Computed values

With DFT (LDA), we obtain for Ru3Co5 in Pmm2 (+3% biaxial strain in the (010) plane) an a of 3.624 Å, a lattice constant b of 4.951 Å, a c lattice constant of 5.132 Å, a density of 10.78 g/cm3, a mean nearest-neighbor separation of 2.454 Å and a shortest Co nearest-neighbour distance of 2.445 Å. With DFT-PBE, we obtain for YSc₂AlN₄ in R3m (remark: doubtful: the gap is so narrow that the bands may be inverted) an average electron effective mass of 0.27 m0. When unstrained Na2SrV4O12 (P4/nbm) is measured, a = 10.634, c = 4.962 Å (powder diffraction). Calculations on Na₂SrV₄O₁₂ in P4/nbm (+3% strain applied along the [110] axis) with DFT-PBEsol yield an a of 10.67 Å, a c lattice constant of 4.947 Å, a density of 3.126 g/cm3, a mean nearest-neighbor separation of 1.811 Å, a shortest V nearest-neighbour distance of 1.650 Å and a longest V bond length in the first coordination shell of 1.803 Å. Calculations on WMoSe₃Te in P3m1 with rev-vdW-DF2 yield a ΔE_f of -0.48 eV atom⁻¹. With DFT-r2SCAN, we obtain for HfZrSe₄ in Pc a theoretical electronic band gap of 1.01 eV. With DFT (LDA), we obtain for L12 NbZn3 in Pm-3m a density of states within about 0.2 eV of the Fermi energy of 0.322 states/eV per atom, an average Fermi velocity of 5.787 10⁵ m/s, a G_VRH of 96.81 GPa, a Young's modulus E in the Hill approximation of 242.0 GPa, a C11 of 252.3 GPa and a C12 of 115.9 GPa. Calculations on Zr₂AgCu₃ in P3m1 (in the Ti₂AgCu₃ lattice) with DFT-PBEsol yield a theoretical electronic band gap of 0.00 eV. With SevenNet-0 (machine-learned potential), we obtain for Fe₂CoNi in R3̄m a volume of 11.3 Å^3/atom. With DFT-PBE, we obtain for CaMgNH in I4̄m2 a volume of 13.6 Å^3/atom. With MACE-MPA-0 (machine-learned potential), we obtain for Ru₅Ga₃ in Cmmm a volume of 14.1 Å^3/atom. Calculations on YAl3O6 in R3 (+0.8% uniaxial strain along [0001]) with DFT-PBEsol yield an average electron effective mass of 0.42 m0. Calculations on MoSi₂C₃ in P3m1 with DFT-PBEsol yield a density of states within about 0.4 eV of the Fermi energy of 0.307 states/eV per atom. With AM05, we obtain for RuFe3C4 in R3 (-0.75% biaxial strain in the (11-20) plane) (remark: doubtful: it includes the strain energy of another functional's geometry) an energy relative to the unstrained structure of 1.685 meV atom⁻¹. With DFT-PBE, we obtain for CaCrO₄ in I4₁/amd (-0.75% (001) biaxial strain) (remark: without LO-TO splitting) a highest Γ-point phonon frequency of 916 cm-1. With DFT-PBEsol, we obtain for Rb6AuCuO2 in P-6m2 a ΔE_f of -0.50 eV atom⁻¹. With PBE+D3(BJ), we obtain for TiSSe in P6₃mc (in the MoSSe lattice) a theoretical electronic band gap of 0.00 eV. Calculations on HfZrSiO₆ in P3m1 with CHGNet 0.3.0 (machine-learned potential) (remark: without LO-TO splitting) yield a highest Γ-point phonon frequency of 652 cm-1. With DFT-r2SCAN, we obtain for Pb2ScVO6 in Amm2 (on the lattice of Pb2ScNbO6) a theoretical electronic band gap of 2.49 eV. Calculations on Mo₂Se₃Te in P3m1 ((0001) biaxial strain, ε_∥ = -3%, ε_⊥ = 0) with PBE+D3(BJ) yield an energy relative to the unstrained structure of 26.96 meV atom⁻¹ and a mean biaxial stress (tension positive) of -7.231 GPa. With DFT-PBE, we obtain for Zn₂Ge₂C₃ in R3m a density of states within about 0.2 eV of the Fermi energy of 0.161 states/eV per atom. Calculations on YScAl₂N₄ in R3̄m with PET-OMAD-S+D3(BJ) (machine-learned potential) yield a K_0 of 217 GPa. With DFT-r2SCAN, we obtain for KNiSnO₄ in Pnma a highest spin magnetic moment among all atomic sites of 1.910 μB. With DFT-PBE, we obtain for Hf9V4Si in P63/mmc a highest spin magnetic moment among all atomic sites of 0.000 μB. Calculations on GeSi3 in P-4m2 with DFT-PBEsol yield a volume of 20.6 Å^3/atom. Calculations on Li₄Nb₃Mn₃Te₂O₁₆ in Cm (+1.2% strain applied along the [010] axis) with DFT-PBE (remark: not the ground state) yield a highest spin magnetic moment among all atomic sites of 3.988 μB, an energy relative to the unstrained structure of 0.843 meV atom⁻¹ and an applied uniaxial stress (σ > 0 for tension) of 1.712 GPa. With MACE-MPA-0 (machine-learned potential), we obtain for NaNbN₂ in R3̄m a volume of 12.4 Å^3/atom. With DFT-PBEsol, we obtain for Hf₂ZrCr₂N₅ in R3m (+0.5% (0001) biaxial strain) an out-of-plane strain normal to (0001) of -0.418 %. Calculations on Ba3MgNb2O9 in P-3m1 (-3.6% uniaxial strain along [0001]) with r²SCAN+rVV10 yield an average electron effective mass of 0.74 m0. Calculations on a freestanding sheet of InGaTe₂ with DFT (LDA) (remark: doubtful) yield an average electron effective mass of 0.12 m0. Calculations on Ti₂W₃Cu in C2 (P = 12 GPa) with DFT (LDA) yield a theoretical electronic band gap of 0.00 eV. With DFT (LDA), we obtain for TlAlPAs in P3m1 a wavenumber of the lowest-lying optical phonon at the Brillouin zone centre (negative if imaginary) of 49.91 cm-1. Calculations on cubic SrZrO₃ with DFT-PBEsol yield an average electron effective mass of 0.49 m0.